Computed values

When Ga substituting for Al (site 3 of 3) in InAl3PAs3 (Pmm2) (1 in 12) is calculated with HISS, the computed widest DOS gap near the Fermi level EF is 2.150 eV and the computed energy gap between occupied and unoccupied states is 2.150 eV. We ran SevenNet-l3i5 (machine-learned potential) on Mg4Zr4Pd3Pt5 (No. 8) and found that its bulk elastic modulus is 126 GPa. We ran PBEsol on Cs2Fe2TeI7 (No. 1) (pair in the close arrangement) (remark: not the ground state) and found that its net magnetic moment of the simulation cell (spin only) is 20 μ_B, its largest local magnetic moment (spin contribution) is 3.549 μ_B and its pair binding energy (negative = bound) is -0.736 eV. We ran HSE06 on Ga8P5Sb3 (Pm) and found that its computed widest DOS gap near the Fermi level EF is 0.561 eV and its computed energy gap between occupied and unoccupied states is 0.561 eV. We ran HSE06 on V5RhPt4 (No. 123) (remark: doubtful: it includes the strain energy of another functional's geometry) and found that its E_f is -0.63 eV atom⁻¹. When V3Ru3Ga2 (11-20) (No. 160) (10.5 Å thick layer) is calculated with r2SCAN, the mean nearest-neighbour (NN) spacing is 2.483 angstrom, the separation of the film's two opposite outermost atomic planes is 9.243 angstrom and the minimum distance between any two atoms is 2.372 angstrom. When half-Heusler TaIrGe (1 1 0) (12.6 Å thick layer) is calculated with r2SCAN+D3(BJ), the computed electronic band gap is 0.00 eV. As measured, bulk TaIrGe (cubic half-Heusler (LiAlSi-type), F-43m) has a band gap of 1.64 eV (ceramic, 300 K, UV-vis diffuse reflectance). We ran HSE12 on a slab model of the (10-11) surface of rubidium hexachlorohafnate (t_film ≈ 12 Å, surface ∥ parent {111}_cubic, outermost Rb → Tl) and found that its computed electronic band gap is 5.57 eV. We ran HSEsol on the (100) surface of Ag2CuSnSe4 (I-4) (14.7 Å film) and found that its computed electronic band gap is 0.00 eV. When Mn2Pt6Ni (No. 69) is calculated with MACE-MPA-0 (machine-learned potential) (remark: not the ground state), the bulk elastic modulus is 215 GPa. When neutral Fe_Ga (next to 5 Fe, 5 Ga and 2 Sc) in ScFe5Ga7 (No. 44) (26-site supercell, all Δμ = 0 relative to the elemental phases) is calculated with PBEsol (remark: doubtful: it relaxed to a cell whose proportions differ from the given one's by over 8%), the ΔEf is 0.35 eV. When a neutral Au vacancy in BaPd2Au4 (I4/mmm) (28-atom cell) is calculated with PBEsol, the density of states within about 0.4 eV of the Fermi energy is 0.424 states/eV per atom.